First-principles data

W3GeSi5 (space group Cm) by PBEsol (remark: doubtful) → density of electronic states g(E) within roughly 0.2 eV on either side of the Fermi level 0.122 states/eV per atom
cubic HgY (space group No. 221) by PBE → density of electronic states g(E) within roughly 0.2 eV on either side of the Fermi level 1.058 states/eV per atom, mean Fermi speed 3.550 10⁵ m/s, polycrystalline shear modulus in the Voigt-Reuss-Hill approximation 27.35 GPa, Young's modulus E in the Hill approximation 72.03 GPa, second-order elastic constant C11 89.95 GPa, second-order elastic constant C12 53.30 GPa
monoclinic AlGaSb2 (space group No. 12), under biaxial strain of +1% in the (001) plane by PBE (remark: doubtful: the k-mesh, or the interpolation on it, may be too coarse) → density of electronic states g(E) within roughly 0.2 eV on either side of the Fermi level 0.375 states/eV per atom, mean Fermi speed 9.042 10⁵ m/s
hexagonal NiCu (space group No. 187), P = 2.5 GPa by LDA (VWN) (remark: doubtful) → density of electronic states g(E) within roughly 0.2 eV on either side of the Fermi level 0.875 states/eV per atom, largest on-site spin moment 0.000 μB
rhombohedral In2SSeTe (space group No. 160) by LDA → density of electronic states g(E) within roughly 0.2 eV on either side of the Fermi level 0.232 states/eV per atom
orthorhombic NbRuO4 (space group No. 65) by PBE → density of electronic states g(E) within roughly 0.2 eV on either side of the Fermi level 0.731 states/eV per atom
rock-salt ZrN (space group No. 225) by r²SCAN → density of electronic states g(E) within roughly 0.2 eV on either side of the Fermi level 0.323 states/eV per atom, mean Fermi speed 10.50 10⁵ m/s, polycrystalline shear modulus in the Voigt-Reuss-Hill approximation 156.2 GPa, Young's modulus E in the Hill approximation 391.6 GPa, second-order elastic constant C11 557.9 GPa, second-order elastic constant C12 117.9 GPa [observed: shear modulus = 153 GPa (rock salt, average shear modulus), Young's modulus = 510 GPa (fcc), C11 = 471 GPa (295 K, neutron scattering), C12 = 88 GPa (rock salt)]
hexagonal SnYPI2 (space group No. 187), P = 6 GPa by r2SCAN+rVV10 (remark: doubtful) → density of electronic states g(E) within roughly 0.2 eV on either side of the Fermi level 0.102 states/eV per atom
orthorhombic Ir2W3Ti3 (space group No. 25), under biaxial strain of +1.2% in the (001) plane by r²SCAN → density of electronic states g(E) within roughly 0.2 eV on either side of the Fermi level 0.595 states/eV per atom, strain energy 7.087 meV per atom, half-trace of the in-plane stress tensor (compression negative) 6.280 GPa
tetragonal ZrHf4N5 (space group No. 139), under biaxial strain of +2% in the (001) plane by PBEsol → density of electronic states g(E) within roughly 0.2 eV on either side of the Fermi level 0.318 states/eV per atom, strain energy 17.37 meV per atom, half-trace of the in-plane stress tensor (compression negative) 11.98 GPa
trigonal ZrHfSe3Te (space group No. 156), under biaxial strain of -1.5% in the (0001) plane by rev-vdW-DF2 → density of electronic states g(E) within roughly 0.2 eV on either side of the Fermi level 0.216 states/eV per atom
tetragonal PdCo2Fe3 (space group No. 123), in the Fe3Co2Ni lattice by revPBE → density of electronic states g(E) within roughly 0.2 eV on either side of the Fermi level 0.961 states/eV per atom, spin polarization near the Fermi level -70.90 %, largest on-site spin moment 2.847 μB
monoclinic Ni2PtIrSi4 (space group No. 6), under uniaxial strain of +1% in the [001] direction by r²SCAN → density of electronic states g(E) within roughly 0.2 eV on either side of the Fermi level 0.261 states/eV per atom, strain energy 0.900 meV per atom, uniaxial stress (tension positive) 2.059 GPa
Ti3P2Se3 (space group P-62m) by PBE → density of electronic states g(E) within roughly 0.2 eV on either side of the Fermi level 0.453 states/eV per atom
orthorhombic Ru2SrBaO6 (space group No. 44), shear strain of +6.75% between the [001] and [100] directions by PBE → density of electronic states g(E) within roughly 0.2 eV on either side of the Fermi level 0.460 states/eV per atom, spin polarization near the Fermi level -23.20 %, largest on-site spin moment 1.328 μB, strain energy 11.88 meV per atom, shear stress σs 4.590 GPa
monoclinic GeSi4C5 (space group No. 8) by PBEsol → density of electronic states g(E) within roughly 0.2 eV on either side of the Fermi level 0.099 states/eV per atom
TaAlN2 (space group P-3m1) by PBE → density of electronic states g(E) within roughly 0.2 eV on either side of the Fermi level 0.218 states/eV per atom, mean Fermi speed 5.163 10⁵ m/s
orthorhombic Nb2CSi (space group No. 59) by r²SCAN → density of electronic states g(E) within roughly 0.2 eV on either side of the Fermi level 0.544 states/eV per atom
hexagonal Ni6Si2Ge (space group No. 174) by LDA → density of electronic states g(E) within roughly 0.2 eV on either side of the Fermi level 0.296 states/eV per atom
orthorhombic AlCu6Ge (space group No. 25) by PBE → density of electronic states g(E) within roughly 0.2 eV on either side of the Fermi level 0.278 states/eV per atom
Heusler Co2FeGe (space group Fm-3m) by WC (remark: doubtful) → density of electronic states g(E) within roughly 0.2 eV on either side of the Fermi level 0.851 states/eV per atom, spin polarization near the Fermi level -54.45 %
ScBP2 (space group P-3m1), at 2.5 GPa by r²SCAN → density of electronic states g(E) within roughly 0.2 eV on either side of the Fermi level 0.237 states/eV per atom
Na3Sb (space group Pmm2), +2.4% uniaxial strain along [010] by PBE+D3 (remark: doubtful) → density of electronic states g(E) within roughly 0.2 eV on either side of the Fermi level 0.229 states/eV per atom, mean Fermi speed 6.472 10⁵ m/s
PtPdNi2 (space group Cm), spins ferromagnetic by LAK → density of electronic states g(E) within roughly 0.2 eV on either side of the Fermi level 0.622 states/eV per atom, mean Fermi speed 3.896 10⁵ m/s, spin polarization near the Fermi level -62.01 %, largest on-site spin moment 1.051 μB